Computed values

Task: estimate the CHGNet 0.3.0 (machine-learned potential) result for BaSb2O6 (P-31m) (+2.4% biaxial strain in the (0001) plane, other dimensions held) (remark: without LO-TO splitting).
Answer: maximum zone-center phonon frequency (no LO-TO splitting) 586 cm-1

Q: What does DFT-PBEsol give for hexagonal Na6CSe (P-6m2) (on the lattice of Na6CTe)?
A: The ⟨dNN⟩ is 2.746 angstrom and the mean distance d_avg of the 11 nearest atoms from the Se site is 3.295 angstrom.

Q: What does DFT-PBEsol give for tetragonal NbRu (P4/mmm) (at 6 GPa)?
A: The lowest q = 0 optical phonon frequency ν_opt (minus sign if imaginary) is 148.7 cm-1.

Q: What does PET-OMAD-S (machine-learned potential) give for tetragonal Na4AsBr (I4/mmm) (-2% biaxial strain in the (001) plane) (remark: without LO-TO splitting)?
A: The maximum zone-center phonon frequency (no LO-TO splitting) is 213 cm-1.

Q: What does PET-OMAD-S (machine-learned potential) give for monoclinic Al6PAs3Sb2 (Cm) (remark: without LO-TO splitting)?
A: The maximum zone-center phonon frequency (no LO-TO splitting) is 403 cm-1.

Q: What does SevenNet-0 (machine-learned potential) give for trigonal ordered WS1.5Se0.5 (P3m1) (remark: doubtful: it includes the strain energy of another functional's geometry)?
A: The formation energy from the elements is -0.79 eV atom⁻¹.

Task: estimate the DFT-PBE result for cubic BaTiO3.
Answer: cell volume per atom 13.0 Å^3/atom
As measured, it has a volume of 12.86 Å³/atom (diffraction).

Q: What does PBE+D3(BJ) give for wurtzite ZnTe (P63mc) (+0.5% biaxial strain in the (0001) plane)?
A: The E_strained − E_unstrained is 0.470 meV atom⁻¹ and the ⟨σ∥⟩ (tension positive) is 0.532 GPa.

Q: What does GFN1-xTB (tight binding) give for HfTi3C4 (C2/m)?
A: The G_VRH is 130.2 GPa, the Young's modulus E in the Hill approximation is 327.9 GPa, the Poisson's ratio νH in the Hill approximation is 0.259, the vL (polycrystal) is 7.355 km/s, the S-wave velocity of the polycrystalline material is 4.193 km/s and the θD^el is 636.1 K.

Q: What does DFT-PBEsol give for anatase TiO2 (I41/amd)?
A: The lowest q = 0 optical phonon frequency ν_opt (minus sign if imaginary) is 140.5 cm-1.

Q: What does DFT-PBEsol give for monoclinic PdPt2NiSi4 (Pm) (+3% shear strain between [001] and [100])?
A: The density of states within about 0.2 eV of the Fermi energy is 0.268 states/eV per atom, the E_strained − E_unstrained is 4.403 meV atom⁻¹ and the σ_shear is 3.359 GPa.

Task: estimate the DFT-PBE result for Ti2Nb2CoRu3 (Fmmm) (remark: doubtful).
Answer: density of states within about 0.2 eV of the Fermi energy 1.116 states/eV per atom

Q: What does HSE03 give for Ga5Al2PAs6 (R3m)?
A: The computed direct gap Eg,dir is 1.594 eV.

Q: What does DFT-r2SCAN give for alpha-MoGe2 (+2% uniaxial strain along [001])?
A: The cell volume per atom is 15.9 Å^3/atom.
As measured, unstrained MoGe2 (Pnma) has a volume of 15.65 Å³/atom (diffraction).

Task: estimate the SevenNet-l3i5 (machine-learned potential) result for monoclinic ZrSi3C2Ge2 (Pm).
Answer: formation energy from the elements 0.00 eV atom⁻¹

Q: What does DFT-PBEsol give for Hf3MoC4 (R-3m) (+0.75% biaxial strain in the (0001) plane)?
A: The out-of-plane strain ε⊥ for the (0001) orientation is -0.478 %.

Q: What does HSE06@PBE give for In5AlP6 (Cm) (-3% uniaxial strain along [001], other dimensions held)?
A: The computed bandgap energy is 1.75 eV.

Q: What does SevenNet-l3i5 (machine-learned potential) give for Au10CdSn (C2) (-1.5% biaxial strain in the (001) plane)?
A: The E_strained − E_unstrained is 1.413 meV atom⁻¹ and the ⟨σ∥⟩ (tension positive) is -0.750 GPa.

Task: estimate the DFT (LDA) result for hexagonal TaPBr (P-6m2) (remark: without LO-TO splitting).
Answer: maximum zone-center phonon frequency (no LO-TO splitting) 334 cm-1

Q: What does LAK give for tetragonal ordered BaZr0.5Ti0.5O3 (P4/mmm) (remark: doubtful: it includes the strain energy of another functional's geometry)?
A: The formation energy from the elements is -3.53 eV atom⁻¹.

Task: estimate the DFT-PBEsol result for trigonal PtTe2 (P-3m1) (-0.5% biaxial strain in the (10-10) plane).
Answer: lowest q = 0 optical phonon frequency ν_opt (minus sign if imaginary) 107.4 cm-1

Task: estimate the r2SCAN+D4 result for rhombohedral Bi5Sb3 (R3m).
Answer: elastic constant C44 18.32 GPa, Poisson's ratio νH in the Hill approximation 0.271, vL (polycrystal) 2.656 km/s, S-wave velocity of the polycrystalline material 1.489 km/s and θD^el 152.0 K

Task: estimate the DFT-PBEsol result for orthorhombic Cu4PdNiSn2 (Pmm2) (-3% biaxial strain in the (001) plane, other dimensions held).
Answer: ⟨dNN⟩ 2.548 angstrom, shortest bond length from Pd to its first coordination sphere 2.620 angstrom and longest Pd–neighbour distance in the first coordination sphere 2.849 angstrom

Task: estimate the PET-OMat-S (machine-learned potential) result for hexagonal TiMg (P-6m2).
Answer: total energy with respect to the CuPt structure type 5.94 meV atom⁻¹

Task: estimate the DFT-PBE result for monoclinic ordered Ta0.5Nb0.5C (Cm).
Answer: formation energy from the elements -0.22 eV atom⁻¹

Q: What does DFT-PBEsol give for tetragonal Ga3P2As (P-4m2) (+2.25% uniaxial strain along [100], other dimensions held)?
A: The E_strained − E_unstrained is 4.649 meV atom⁻¹ and the uniaxial stress (tension positive) is 3.280 GPa.

Q: What does DFT-PBE give for hexagonal NdNi4Tl2In2 (P63/mmc)?
A: The formation energy from the elements is -0.09 eV atom⁻¹.

Q: What does DFT-r2SCAN give for orthorhombic ordered Ta0.5Nb0.5N (Pmma) (+1% uniaxial strain along [010])?
A: The cell volume per atom is 10.7 Å^3/atom.

Q: What does DFT-PBE give for orthorhombic ordered Ga0.5Al0.5As0.5Sb0.5 (Pmm2) (-1% uniaxial strain along [100])?
A: The longest Al–neighbour distance in the first coordination sphere is 2.655 angstrom and the mean transverse strain ε_trans is 0.236 %.

Q: What does DFT-HSE06 give for orthorhombic GeZnSnO4 (Pmma)?
A: The computed bandgap energy is 0.91 eV.

Q: What does DFT-PBEsol give for ZrSnSe4 (I-4)?
A: The electron effective mass m* is 0.67 m_e.

Q: What does SevenNet-0 (machine-learned potential) give for rhombohedral ordered Hf0.5Zr0.25Ti0.25N (R3m)?
A: The incompressibility is 272 GPa.